Calculated properties

[rigid-ion Morse (force field)] cubic Sr₂ZrTiO₆ (Fm3̄m, No. 225), -1% uniaxial deformation along [001]: volume = 13 Å³/atom
[PET-OMat-S (machine-learned potential)] hexagonal CaZnGeSe₃ (P6̄, No. 174): volume = 25 Å³/atom
[GFN1-xTB (tight binding)] tetragonal SnSi₄Ge₅ (I4̄, No. 82), -1.6% uniaxial deformation along [001]: volume = 24 Å³/atom
[DFT (PBEsol)] rutile GeO₂: volume = 9 Å³/atom; vs experiment: volume = 9.23 Å³/atom (diffraction)
[PET-OMAD-S (machine-learned potential)] orthorhombic ZrTaMn (Imma, No. 74), -3% (010) biaxial strain: volume = 16 Å³/atom
[DFT (PBEsol)] tetragonal InGa₂P₃ (I4̄m2, No. 119): volume = 22 Å³/atom
[PBE+U] orthorhombic BaV₂B₂O₇ (Cmcm, No. 63): volume = 13 Å³/atom
[PET-OMat-S (machine-learned potential)] cubic In₄PN₃ (P4̄3m, No. 215): volume = 18 Å³/atom
[SevenNet-0 (machine-learned potential)] 2H-AlN: volume = 11 Å³/atom; vs experiment: volume = 10.43 Å³/atom (diffraction)
[SevenNet-l3i5 (machine-learned potential)] cubic Li₂La (Fd3̄m, No. 227): volume = 26 Å³/atom
[PET-OMat-S (machine-learned potential)] rhombohedral BiFeO₃ (R3c, No. 161), +2.4% (0001) biaxial strain: volume = 13 Å³/atom; vs experiment: unstrained BiFeO3 (R3c): volume = 12.48 Å³/atom (diffraction)
[GFN1-xTB (tight binding)] hexagonal WMoS₂Se₂ (P6̄m2, No. 187), +3% (0001) biaxial strain: volume = 19 Å³/atom
[optB88-vdW] P (Cmce): volume = 20 Å³/atom; vs experiment: volume = 19.03 Å³/atom (293 K, diffraction)
[DFT (PBEsol)] tetragonal Sr₂FeBiO₆ (P4/mmm, No. 123): volume = 13 Å³/atom
[DFT (PBEsol)] trigonal Li₃Cu₃PAs (P3m1, No. 156), +1% uniaxial deformation along [11̄00]: volume = 13 Å³/atom
[DFT-LDA] rhombohedral ScGa₂AlO₆ (R3, No. 146): volume = 10 Å³/atom
[DFT (PBEsol)] orthorhombic LaPdGa₂ (Cmmm, No. 65), at 9 GPa: volume = 19 Å³/atom
[DFT (PBE)] trigonal InTe₂ (P3̄m1, No. 164): volume = 31 Å³/atom
[DFT (r2SCAN)] CsCl-type ScCu: volume = 17 Å³/atom; vs experiment: volume = 17.26 Å³/atom (diffraction)
[DFT (r2SCAN)] monoclinic HfZrTa₃NbC₆ (Cm, No. 8), +2.25% uniaxial deformation along [001]: volume = 12 Å³/atom
[DFT (r2SCAN)] tetragonal HfZr₃O₈ (I4̄2m, No. 121): volume = 11 Å³/atom
[PBE+D3(BJ)] rhombohedral WMoS₄ (R3m, No. 160), -1.5% uniaxial deformation along [11̄00]: volume = 17 Å³/atom
[DFT (r2SCAN)] orthorhombic AgMg₂GaSe₄ (Pmn2₁, No. 31), +1.2% (010) biaxial strain: volume = 26 Å³/atom
[GFN1-xTB (tight binding)] anti-CdI2-type Ti₂O (P3̄m1, No. 164), +0.5% (0001) biaxial strain: volume = 13 Å³/atom